Simulation summary

Within PET-OMat-S (machine-learned potential), Sr$_{2}$MnZnO$_{2}$SeS in P3m1 (1 + 1 superlattice) is found to have a polycrystalline shear modulus in the Voigt-Reuss-Hill approximation of 26.27 GPa, a Hill-averaged Young's modulus of 68.21 GPa, an elastic modulus C$_{11}$ of 96.13 GPa, an elastic modulus C$_{12}$ of 42.78 GPa, an elastic modulus C$_{13}$ of 38.63 GPa and an elastic modulus C$_{33}$ of 78.47 GPa.
Within PBEsol, intermetallic Ni$_{2}$MnFe in Pmma (2 + 2 superlattice) (remark: not the ground state) is found to have a DOS within ~0.4 eV of E$_{F}$ of 1.163 states/eV per atom, a spin polarisation in the vicinity of the Fermi level of 14.30 %, a polycrystalline shear modulus in the Voigt-Reuss-Hill approximation of 116.4 GPa, a Hill-averaged Young's modulus of 296.5 GPa, a largest single-site spin moment (m$_{max}$) of 2.451 μB and a Poisson's ratio (Voigt–Reuss–Hill average) of 0.273.
Within PET-OMAD-S (machine-learned potential), HfIrSi in Pnma is found to have a polycrystalline shear modulus in the Voigt-Reuss-Hill approximation of 95.64 GPa, a Hill-averaged Young's modulus of 247.8 GPa, a highest Γ-point phonon frequency of the simulation cell of 392.5 cm^-1, a Poisson's ratio (Voigt–Reuss–Hill average) of 0.295, a v$_{L}$ (polycrystal) of 4.810 km s⁻¹ and a speed of sound (shear waves, polycrystal) of 2.592 km s⁻¹.
the scandium indium gallium sulfide Sc$_{4}$InGaS$_{2}$ in P-3m1 (2 + 2 superlattice) was studied in v2-sregTM, where its DOS within ~0.4 eV of E$_{F}$ equals 0.539 states/eV per atom.
intermetallic Cr$_{3}$Sn in P6$_{3}$/mmc was studied in SCAN (remark: doubtful: it includes the strain energy of another functional's geometry), where its heat of formation equals 0.2 eV/atom.
Pb3SnSeSTe2 in Pm, monoclinic (2/2 superlattice) was studied in r²SCAN, where its average bond length from Se to its 6 closest atoms equals 3.105 Å and its average bond length from S to its 6 closest atoms equals 3.073 Å.
K$_{2}$AlRhSeS$_{3}$ in Cm (1 + 1 superlattice) was studied in HSE06, where its calculated density equals 3.795 g/cc, its avg. NN distance r$_{NN}$ equals 2.591 Å, its a-axis length equals 15.77 Å, its cell parameter along the b axis equals 3.670 Å, its c lattice constant equals 6.313 Å and its ∠(a, c) of the conventional cell equals 113.4 deg.
the yttrium indium nitride YInN in P3m1 (4 + 4 superlattice) was studied in WC (remark: doubtful: it includes the strain energy of another functional's geometry), where its heat of formation equals -0.7 eV/atom.
Within vdW-DF3-opt1, the vanadium cobalt nickel silicide V$_{2}$CoNiSi$_{2}$ in P-6m2 (1 + 1 superlattice) is found to have a DOS within ~0.4 eV of E$_{F}$ of 1.004 states/eV per atom.
intermetallic Hf$_{3}$Ru$_{2}$Ir in P4/mmm was studied in HSE12s, where its calculated band gap equals 0.0 eV.
Within TASK, In$_{3}$Ga$_{3}$P$_{4}$As$_{2}$ in C222 (1 + 1 superlattice) is found to have a calculated band gap of 1.6 eV.
Within r²SCAN, USbSe in P4/nmm is found to have a cell volume per atom of 26 Å^3/atom. Experimentally, it has a volume of 25.20 Å³/atom (diffraction).